Simulation summary

ZnSiO3 in Pnc2, orthorhombic, (010) facet, 14.4 Å thick layer by HSE06 => calculated band gap 4.67 eV
hexagonal CdTe, (10-10) facet, 11.9 Å thick layer by r²SCAN => electron affinity 3.88 eV [experiment: CdTe (zinc blende, F-43m): electron affinity 4.28 eV (300 K)]
rutile (TiO2) by MACE-MPA-0 (machine-learned potential) => volume 10.7 Å³/atom [experiment: volume 10.38 Å³/atom (diffraction)]
YZrZn2 in Fm-3m, cubic, (110) facet, 9.6 Å thick layer by HSE06 (remark: doubtful: it includes the strain energy of another functional's geometry) => surface energy 1.39 J/m2
Ga4Al4AsSb7 in Cm, Cd substituting for Ga (site 2 of 4), 12.5% Cd by LDA => calculated gap between filled and empty levels 0.000 eV
β-Ti3Au in Pm-3n, Ir substituting for Au, 1 in 8 by PBEsol => substitution energy -0.73 eV
Cs2PbCl6 in P-3m1 by N12 => calculated band gap 1.61 eV
Cs3Bi2Cl9 in P321, Cd substituting for Bi, 1 in 4 by PBEsol+D3(BJ) (remark: doubtful: the moment doesn't fit the electron count, so bands are partly filled on this k-mesh) => net spin moment of the cell 0.556 μB, largest spin moment on one atom 0.046 μB
ZrTi3Ge2 in I4mm, neutral N interstitial, 30-atom cell by r2SCAN+SOC => density of states within about 0.4 eV of the Fermi level 0.849 states/eV per atom
AuAg2In in I4/mmm, tetragonal by OFR2 (remark: doubtful: it includes the strain energy of another functional's geometry) => formation energy -0.12 eV/atom
Y2Pt2In in P4/mbm, tetragonal, (100) facet, 11.5 Å thick layer by HSE06 (remark: doubtful: it includes the strain energy of another functional's geometry) => surface energy 1.41 J/m2
Rb2TeCl6 in I4/m, tetragonal by PBEsol => lowest optical phonon at the zone centre (negative if imaginary) 21.57 cm⁻¹, mean electronic relative permittivity 3.404, long-wavelength refractive index (mean over directions) 1.845, birefringence (extraordinary less ordinary index) -0.001 [experiment: Rb2TeCl6 (K2PtCl6 type, Fm-3m): refractive index 1.867 (at 589 nm)]
TiTeSe2 in Pm, monoclinic by r2SCAN+D3(BJ) => density of states within about 0.4 eV of the Fermi level 0.229 states/eV per atom, energy of mixing from TiSe3 and TiTe3 in the P21/m structure 12.55 meV/atom
PtSeTe in C2/m, Sb substituting for Te, 1 in 12 by HISS => density of states within about 0.4 eV of the Fermi level 0.184 states/eV per atom
Fe5Ge3 in Im-3m, cubic by TM (remark: doubtful: it includes the strain energy of another functional's geometry) => formation energy -0.15 eV/atom
Zr2MoGe2 in P4/mbm, tetragonal, (101) facet, 9.9 Å thick layer by LDA => density of states within about 0.2 eV of the Fermi level 0.659 states/eV per atom
Hf4Zr2AlAs2 in Amm2, orthorhombic by r²SCAN => formation energy -0.71 eV/atom
L12 VCo3, Zn incorporated on the vanadium sublattice, 1 out of 8 by r²SCAN => substitution energy 1.42 eV
Ir7Ga in Fm-3m, cubic, neutral C in an interstitial position, supercell of 32 atoms by optB88-vdW => density of states within about 0.4 eV of the Fermi level 0.811 states/eV per atom
TiSi7C8 in Cm, monoclinic, neutral C on the Si site (site 5 of 7), relative to the pure elements, supercell of 64 atoms by AM05 (remark: doubtful: it includes the strain energy of another functional's geometry) => formation energy 3.63 eV
Mg4La2PtCu in Amm2, orthorhombic, (010) facet, 4.3 Å thick layer by mBEEF => density of states within about 0.2 eV of the Fermi level 0.619 states/eV per atom
MgCu9Sn2 in C2/m, monoclinic, neutral missing Cu atom (site 3 of 3), relative to the pure elements, supercell of 36 atoms by SevenNet-0 (machine-learned potential) => formation energy 0.68 eV
InGaP2 in Cm, monoclinic by GW (G₀W₀@HSE06) => calculated band gap 1.93 eV [experiment: Ga0.5In0.5P (alloy, F-43m): band gap 1.85 eV (direct)]
fergusonite YVO4 by LDA+U => calculated widest gap near the Fermi level 2.911 eV, calculated gap between filled and empty levels 2.911 eV [experiment: YVO4 (zircon, I41/amd): band gap 3.8 eV (single crystal, optical absorption and reflectance)]
HfFeCo4 in F-43m, neutral Co-on-Hf antisite, 24-atom cell by r²SCAN => density of states within about 0.4 eV of the Fermi level 0.902 states/eV per atom, spin polarisation near the Fermi level -60.11 %, net spin moment of the cell 38.8 μB, largest spin moment on one atom 3.167 μB
rock salt ScN, Cd incorporated on the Sc sublattice, 1 out of 27 by r2SCAN+SOC => substitution energy 6.61 eV
MgTiO3 in P-1, triclinic, (001) facet, 10.1 Å thick layer by SevenNet-l3i5 (machine-learned potential) => surface energy 0.62 J/m2
FeCo3Si4 in R3, rhombohedral, As incorporated on the Si sublattice (next to 6 Co, 1 Fe and 6 Si), 1 out of 16 by r²SCAN => lattice constant a 6.267 Å, lattice constant c 7.584 Å, mean distance from the doped site to its 13 nearest neighbours 2.569 Å, change in volume per atom 1.068 %
Si2Se, sheet by LDA => ionization potential 4.65 eV
MgIn2Ga9 in P4/mmm, tetragonal by PBEsol => density of states within about 0.4 eV of the Fermi level 0.377 states/eV per atom
Fe2PdMn5Co in Cm, monoclinic by PET-OMat-S (machine-learned potential) => shear modulus (Hill average) 74.58 GPa, Young's modulus (Hill average) 184.7 GPa, highest zone-centre vibration of the computed cell 253.7 cm⁻¹, energy of mixing from Fe2PdMn6 and Fe2PdCo6 in the C2/m structure 5.092 meV/atom, Poisson's ratio (Hill average) 0.238, longitudinal speed of sound in a polycrystal 5.031 km/s
MgScIrNi in F-43m, (110) surface, 4.4 Å film by HSE06 (remark: doubtful) => work function 3.54 eV